Calculated properties

TiTa₂Nb₂ [#12], (110) facet, 4.3 Å film | mBEEF | work function φ 4.07 eV
Mg₃N₂ (magnesium nitride) [#206], Ni on the Mg site, 1 in 24 | HSEsol | theoretical largest gap near E_F 2.336 eV | theoretical HOMO-LUMO gap 2.336 eV | net spin magnetic moment per cell 2 μB | maximum site-projected spin moment 1.581 μB [observed: undoped Mg3N2 (anti-bixbyite, Ia-3): band gap 2.8 eV]
SrRu₂Ge₂ [#139] | r2SCAN-L (remark: doubtful: it includes the strain energy of another functional's geometry) | formation energy from the elements -0.50 eV/atom
Ru2Cu7Al3 [P3m1], neutral Al-on-Ru antisite (next to 4 Al, 9 Cu and 1 Ru), 36-atom cell | r2SCAN | mean outward displacement of first-shell atoms from the defect site -0.002 angstrom | largest atomic shift in the host crystal 0.113 angstrom
CsLiTeCl6 [P312] | AM05 | formation energy from the elements -1.20 eV/atom
Y₂Co₂Ga [#127], neutral Y monovacancy, 30-atom cell | HSE06 | electronic DOS in a window of about ±0.4 eV centered on the Fermi energy 0.484 states/eV per atom | spin polarisation in the vicinity of the Fermi level -14.01 % | net spin magnetic moment per cell 16.16 μB | maximum site-projected spin moment 1.934 μB
AgCrP₂S₆ (silver chromium thiophosphate) [#13], Hg on the Ag site, 1 in 4 | PET-OMat-S (machine-learned potential) (remark: not the ground state; doubtful: it includes the strain energy of another functional's geometry) | ΔE_sub 0.34 eV
HfTa2Ge2 [P4/mbm], (100) surface, 13.9 Å film | optB88-vdW | theoretical VBM–CBM gap 0.00 eV
LaVO₄ (lanthanum vanadate) [#88] | B3LYP | theoretical largest gap near E_F 4.990 eV | theoretical HOMO-LUMO gap 4.990 eV [observed: LaVO4 (monoclinic monazite, P21/c): band gap 3.5 eV (powder)]
1T-TiSSe [#156] | LDA (remark: doubtful: it includes the strain energy of another functional's geometry) | formation energy from the elements -1.31 eV/atom
LaFeAl₄ [#51], (001) facet, 20.7 Å film | LDA (remark: doubtful: it includes the strain energy of another functional's geometry) | surface energy γ 1.32 J/m2
Ag₂Zn₈Ga [#12] | r2SCAN+rVV10 | theoretical VBM–CBM gap 0.00 eV
WAlO₄ [#12], vanadium on the W site, 1 in 6 | r2SCAN | net spin magnetic moment per cell 1 μB | maximum site-projected spin moment 0.811 μB
Ba4SrAu2O8 [I4/mmm], neutral Sr interstitial, 30-atom cell | PBEsol (remark: doubtful: the moment doesn't fit the electron count, so bands are partly filled on this k-mesh) | net spin magnetic moment per cell 0.518 μB | maximum site-projected spin moment 0.093 μB
Nb3Ni2 [I4/mmm], (110) surface, 6.8 Å film | MACE-MPA-0 (machine-learned potential) | surface energy γ 2.04 J/m2
ordered Hf₁.₅Zr₀.₅Pd [#99], (110) facet, 6.9 Å film | optB88-vdW | work function φ 3.50 eV
ZrCuSi [Pnma], (001) surface, 7.2 Å film | PBEsol | electronic DOS in a window of about ±0.2 eV centered on the Fermi energy 0.848 states/eV per atom
RbIn₄ [#139], neutral In monovacancy (5-fold site), 25-atom cell | GAM | electronic DOS in a window of about ±0.4 eV centered on the Fermi energy 0.428 states/eV per atom
In₄NAs₃ [#115], P on the N site, 1 in 4 | r2SCAN | theoretical HOMO-LUMO gap 0.000 eV
ordered Ga₀.₂Al₀.₈As [#119], (100) facet, 4.0 Å film | vdW-DF3-opt2 | electron affinity (EA) 3.86 eV
ReSSe [#119], neutral Re monovacancy, 24-atom cell, from the pure elements | PBEsol | E_f 3.05 eV
ordered K₀.₅Na₀.₅MgBi [#99], neutral Mg monovacancy, 24-atom cell | PBEsol (remark: doubtful) | net spin magnetic moment per cell 0.287 μB | maximum site-projected spin moment 0.038 μB
Sr₃ScIn₁₂ [#123], Cd on the In site (site 3 of 5), 1 in 24 | PBEsol | length of lattice vector a 4.691 angstrom | lattice parameter c 18.63 angstrom | avg. dopant–NN distance (12 neighbors) 3.318 angstrom | relative change in mean atomic volume -0.159 %
La₂AgBi [#123], neutral Ag on the Bi site, 32-atom cell, from the pure elements | PBEsol | E_f 1.70 eV